DFT results

rhombohedral K<sub>2</sub>TaNbO<sub>6</sub> (R3m) (at 6 GPa) was studied in GGA-PBE, where its atomic volume equals 12.7 Å3/atom. orthorhombic GaAlNP (Pmc2<sub>1</sub>) (+1.5% biaxial strain in the (001) plane) was studied in RPBE+D3, where its atomic volume equals 15.9 Å3/atom. Within SCAN, rhombohedral LaScO<sub>3</sub> (R-3c) (at 6 GPa) is found to have an atomic volume of 12.8 Å3/atom. As measured, LaScO3 (Pnma) at ambient pressure has a volume of 13.31 Å³/atom (diffraction). AgCrS2O8 (C2/m) was studied in PBE+U, where its atomic volume equals 13.7 Å3/atom. rhombohedral InBAsBi (R3m) was studied in PBE+D3(BJ), where its atomic volume equals 21.9 Å3/atom. Within MACE-MPA-0 (machine-learned potential), B11 TiAg (+0.8% biaxial strain in the (110) plane) is found to have an atomic volume of 17.7 Å3/atom. As measured, unstrained TiAg (P4/mmm) has a volume of 17.17 Å³/atom (diffraction). Within LDA, orthorhombic K<sub>2</sub>Se<sub>3</sub> (Pnma) is found to have an atomic volume of 27.5 Å3/atom. Experiment gives K2Se3 (Cmc21) a volume of 30.89 Å³/atom (diffraction). anatase HfO<sub>2</sub> (I4<sub>1</sub>/amd) was studied in SCAN, where its atomic volume equals 13.7 Å3/atom. As measured, HfO2 (P21/c) has a volume of 11.53 Å³/atom (diffraction). Within LDA, rhombohedral Ge<sub>2</sub>Si<sub>3</sub>C<sub>3</sub>Sn<sub>2</sub> (R3m) is found to have an atomic volume of 16.1 Å3/atom. monoclinic Ti<sub>3</sub>SiO<sub>8</sub> (P2/m) (-2.4% biaxial strain in the (001) plane) was studied in rigid-ion Morse (force field), where its atomic volume equals 9.6 Å3/atom. Within GGA-PBEsol, orthorhombic In<sub>2</sub>TaVO<sub>8</sub> (Amm2) (-2.4% uniaxial strain along [010]) is found to have an atomic volume of 14.2 Å3/atom. tetragonal ordered Zn<sub>0.5</sub>Cd<sub>0.5</sub>O (P4/mmm) (+2.4% biaxial strain in the (100) plane) was studied in LDA, where its atomic volume equals 11.4 Å3/atom.